DFT-r2SCAN run on In₆Sb₅N (No. 157), -3.6% biaxial strain in the (0001) plane finished: DOS within ~0.4 eV of E_F = 0.094 states/eV per atom, strain energy per atom = 30.14 meV per atom, avg. in-plane stress (+ = tension) = -4.495 GPa
DFT-r2SCAN run on Cr₄CaS₈ (No. 166), spins ferromagnetic (remark: doubtful) finished: DOS within ~0.4 eV of E_F = 0.436 states/eV per atom, spin polarisation near the Fermi level = 91.73 %
PET-OMat-S+D3(BJ) (machine-learned potential) run on InTe (No. 12) finished: mean atomic volume = 30.5 Å^3/atom; vs lab value: InTe (Fm-3m): volume = 29.22 Å³/atom (diffraction)
MACE-MPA-0 (machine-learned potential) run on Nb₂TaCN₂ (No. 44), -1.5% biaxial strain in the (001) plane finished: mean atomic volume = 11.1 Å^3/atom
MACE-MPA-0 (machine-learned potential) run on Ga₂PAs (No. 8), -0.8% uniaxial strain along [001] finished: mean atomic volume = 22.2 Å^3/atom
CHGNet 0.3.0 (machine-learned potential) run on PdCo₄Fe₅ (No. 123), -1% biaxial strain in the (001) plane finished: mean atomic volume = 11.7 Å^3/atom
RPBE run on wurtzite GaAs (No. 186), -0.75% biaxial strain in the (0001) plane (remark: doubtful: the gap is so narrow that the bands may be crossed or inverted) finished: calculated bandgap = 0.14 eV; vs lab value: unstrained GaAs (zincblende, F-43m): band gap = 1.42 eV (297 K, earlier measurement quoted from literature)
DFT-PBEsol run on Cd2Hg2Se3Te (Pm), +4.5% shear strain between [100] and [001] finished: mean nearest-neighbor separation = 2.666 angstrom, maximum distance from Se to its first-shell neighbors = 2.669 angstrom
DFT-PBEsol run on In₃Ag₂Au (No. 42) finished: lattice parameter a = 5.471 angstrom, lattice constant b = 9.626 angstrom, lattice constant c = 9.401 angstrom, volumetric mass density = 10.16 g/cm3, mean nearest-neighbor separation = 2.821 angstrom
SevenNet-l3i5 (machine-learned potential) run on CdBaF₂Cl₂ (No. 166) finished: mean atomic volume = 26.0 Å^3/atom
SevenNet-l3i5+D3(BJ) (machine-learned potential) run on SnSi2O6 (C222) finished: E_form = -2.28 eV atom⁻¹
AM05 run on SnCaGe₂ (No. 123) finished: DOS within ~0.2 eV of E_F = 0.420 states/eV per atom
GLLB-SC run on AlGaInP₃ (No. 156), +1.2% shear strain between [1-100] and [0001] finished: hole effective mass (harmonic mean over directions) = 0.291 m_e
BKS (force field) run on α-quartz SiO₂, -1% biaxial strain in the (0001) plane finished: mean atomic volume = 12.5 Å^3/atom; vs lab value: unstrained SiO2 (P3121): volume = 12.58 Å³/atom (diffraction)
DFT-PBEsol run on NbTaN₂ (No. 25) finished: mean atomic volume = 10.7 Å^3/atom
DFT-r2SCAN run on MoLiCs₂F₆ (No. 225) finished: largest local spin magnetic moment μ_spin = 2.500 μ_B